DFT results

Formula & Space group & System & Theory & Remark & Result & lab value \\
\hline
ZnHg2Te3 & C2 & ε_biax = +2% in the (100) plane & DFT (PBEsol) & without LO-TO splitting & top optical phonon 193 cm-1 & - \\
Al3NiRhIr & P3m1 & - & DFT (PBEsol) & - & lattice constant a 4.175 Å; lattice constant c 5.123 Å; density 9.337 g/cm³; mean distance to the nearest neighbour 2.529 Å & - \\
CaLa2TiO6 & R-3 & - & DFT (PBE) & - & volume 13.9 Å³/atom & - \\
Ti3HfO8 & C222 & - & SevenNet-l3i5 (machine-learned potential) & - & volume 12.4 Å³/atom & - \\
zincblende CuI & - & - & HSE06 hybrid DFT & - & calculated band gap 2.27 eV & band gap 3.12 eV (γ, zincblende, direct) \\
bcc Sb & - & - & DFT (PBEsol) & - & density of states within about 0.4 eV of the Fermi level 0.606 states/eV per atom; energy relative to the I41/amd structure 73.88 meV/atom & - \\
LaSi2TaO8 & I-4 & - & DFT (PBE) & - & energy of formation -2.82 eV/atom & - \\
Ga2AlN2Sb & Cm & - & PET-MAD-S 1.6 (machine-learned potential) & without LO-TO splitting & top optical phonon 739 cm-1 & - \\
InNaCs2F6 & Fm-3m & - & PBE0 & - & calculated band gap 8.62 eV & - \\
Sn3GeO4 & C2/m & at 4.5 gigapascals & GLLB-SC & doubtful & hole mass (harmonic mean over directions) 1.328 m_e & - \\
KMnSb & P4/nmm & - & HSE06 hybrid DFT & - & calculated band gap 1.82 eV & - \\
ZrHfO4 & P-4m2 & +2% uniaxial strain parallel to [110] & DFT (PBE) & - & calculated smallest direct gap 4.180 eV & - \\
RbLiSe2 & P63/mmc & - & PBE+D4 & doubtful: it includes the strain energy of another functional's geometry & energy of formation -0.65 eV/atom & - \\
tetragonal TiCaO3 & I4/mcm & ε_biax = -1.2% in the (001) plane & SevenNet-l3i5 (machine-learned potential) & - & volume 11.3 Å³/atom & unstrained TiCaO3 (I4/mcm): volume 11.76 Å³/atom (298 K, diffraction) \\
ZnGeN2 & P-6m2 & at 1 GPa & vdW-DF-cx & - & calculated band gap 0.00 eV & ZnGeN2 (orthorhombic, Pna21) at ambient pressure: band gap 3.3 eV \\
Pb3F5I & Cmc21 & shear strain of +2.4% between the [010] and [100] directions & HSE06@PBE & - & calculated band gap 3.88 eV & - \\
MnCdSe2 & Cm & ε_biax = +1.6% in the (010) plane & DFT (PBEsol) & - & mean electron mass 0.16 m_e & - \\
In3GaS4 & P3m1 & on the lattice of In3GaSe4 & PBEsol+D3 & - & calculated smallest direct gap 0.424 eV & - \\
VSeTe & - & 2D sheet, +0.75% in-plane uniaxial strain perpendicular to the shortest lattice vector & DFT-LDA & - & net moment 0.18 μB/atom & - \\
rocksalt SrO & - & - & DFT (PBE) & - & calculated smallest direct gap 3.394 eV & smallest direct gap 5.79 eV (NaCl type, single crystal, 2 K, direct gap at X point) \\
Zn3Cd3S5Se & Pmm2 & - & PET-MAD-S 1.6 (machine-learned potential) & - & energy of formation -0.68 eV/atom & - \\
zincblende MgSe & - & at the lattice parameters of AgSe & SevenNet-0 (machine-learned potential) & - & longitudinal speed of sound in a polycrystal 4.806 km/s; transverse speed of sound in a polycrystal 2.418 km/s; elastic Debye temperature 270.0 K & - \\
SnMgN2 & P-6m2 & - & r2SCAN+D3(BJ) & doubtful & density of states within about 0.2 eV of the Fermi level 0.017 states/eV per atom & - \\
Ti4HfN5 & I4/m & - & DFT (PBEsol) & - & volume 9.8 Å³/atom & - \\
NaSn2As2 & R-3m & -1.5% biaxial strain in the (0001) plane & DFT (PBEsol) & - & volume 24.9 Å³/atom & unstrained NaSn2As2 (R-3m): volume 25.55 Å³/atom (diffraction) \\
Li2CuTi & P4/mmm & at 16 GPa & DFT-LDA & - & calculated band gap 0.00 eV & - \\
Mo2W2Se7Te & Pm & ε_biax = -2% in the (001) plane & PBE+D3(BJ) & - & longest distance from Mo to its first shell of neighbours 2.523 Å; strain normal to the (001) plane 0.856 % & - \\
Pd & Im-3m & - & PW91 & - & volume 15.4 Å³/atom & Pd (Fm-3m): volume 14.75 Å³/atom (diffraction) \\
GaB2N2P & Cm & at 10 GPa & rev-vdW-DF2 & - & volume 11.0 Å³/atom & - \\
Al2Ga2AsSb3 & R3m & -2.25% axial strain along [0001] at fixed cross-section & r2SCAN meta-GGA & - & lowest optical phonon at the zone centre (negative if imaginary) 39.29 cm⁻¹ & - \\
hcp Hf & P63/mmc & - & DFT (PBEsol) & without LO-TO splitting & top optical phonon 106 cm-1 & - \\
Ga2AgAu & Fm-3m & at 12 gigapascals & DFT (PBE) & - & calculated band gap 0.00 eV & - \\